First-principles data

We ran a learned potential, on a structure that the potential relaxed and DFT didn't on TlIrNbLi (No. 216) and found that its volume after relaxation with a machine-learning interatomic potential instead of DFT is 15.93 Å^3/atom, its MLIP formation energy (MLIP-relaxed structure, no DFT relaxation) is -0.247 eV/atom and its machine-learned force field energy above the hull of competing phases (MLFF-optimised geometry, not optimised by DFT) is 187 meV/atom. When Ga2CdHg3S2Cl6 (No. 2) is calculated with a learned potential, on a structure that the potential relaxed and DFT didn't, the volume after relaxation with a machine-learning interatomic potential instead of DFT is 25.32 Å^3/atom, the MLIP formation energy (MLIP-relaxed structure, no DFT relaxation) is -0.958 eV/atom and the machine-learned force field energy above the hull of competing phases (MLFF-optimised geometry, not optimised by DFT) is 12 meV/atom. When Ca5Si3C3 (C2) is calculated with a learned potential, on a structure that the potential relaxed and DFT didn't, the volume after relaxation with a machine-learning interatomic potential instead of DFT is 21.23 Å^3/atom, the MLIP formation energy (MLIP-relaxed structure, no DFT relaxation) is -0.126 eV/atom and the machine-learned force field energy above the hull of competing phases (MLFF-optimised geometry, not optimised by DFT) is 276 meV/atom. We ran a learned potential, on a structure that the potential relaxed and DFT didn't on Ta3Ti2Ca4N9 (No. 164) and found that its volume after relaxation with a machine-learning interatomic potential instead of DFT is 11.52 Å^3/atom, its MLIP formation energy (MLIP-relaxed structure, no DFT relaxation) is -1.396 eV/atom and its machine-learned force field energy above the hull of competing phases (MLFF-optimised geometry, not optimised by DFT) is 31 meV/atom. We ran a learned potential, on a structure that the potential relaxed and DFT didn't on PtZnAs (F-43m) and found that its volume after relaxation with a machine-learning interatomic potential instead of DFT is 17.33 Å^3/atom, its MLIP formation energy (MLIP-relaxed structure, no DFT relaxation) is -0.342 eV/atom and its machine-learned force field energy above the hull of competing phases (MLFF-optimised geometry, not optimised by DFT) is 210 meV/atom. When Al4Sc2Ho3 (No. 193) is calculated with a learned potential, on a structure that the potential relaxed and DFT didn't, the volume after relaxation with a machine-learning interatomic potential instead of DFT is 22.52 Å^3/atom, the MLIP formation energy (MLIP-relaxed structure, no DFT relaxation) is -0.384 eV/atom and the machine-learned force field energy above the hull of competing phases (MLFF-optimised geometry, not optimised by DFT) is 42 meV/atom. When PdLi2 (No. 225) is calculated with a learned potential, on a structure that the potential relaxed and DFT didn't, the volume after relaxation with a machine-learning interatomic potential instead of DFT is 17.36 Å^3/atom, the MLIP formation energy (MLIP-relaxed structure, no DFT relaxation) is -0.087 eV/atom and the machine-learned force field energy above the hull of competing phases (MLFF-optimised geometry, not optimised by DFT) is 260 meV/atom. Experiment gives PdLi2 (P6/mmm) a volume of 14.09 Å³/atom (diffraction). When MnPd5B2 (Pmn21) is calculated with a learned potential, on a structure that the potential relaxed and DFT didn't, the volume after relaxation with a machine-learning interatomic potential instead of DFT is 12.48 Å^3/atom, the MLIP formation energy (MLIP-relaxed structure, no DFT relaxation) is -0.287 eV/atom and the machine-learned force field energy above the hull of competing phases (MLFF-optimised geometry, not optimised by DFT) is 79 meV/atom.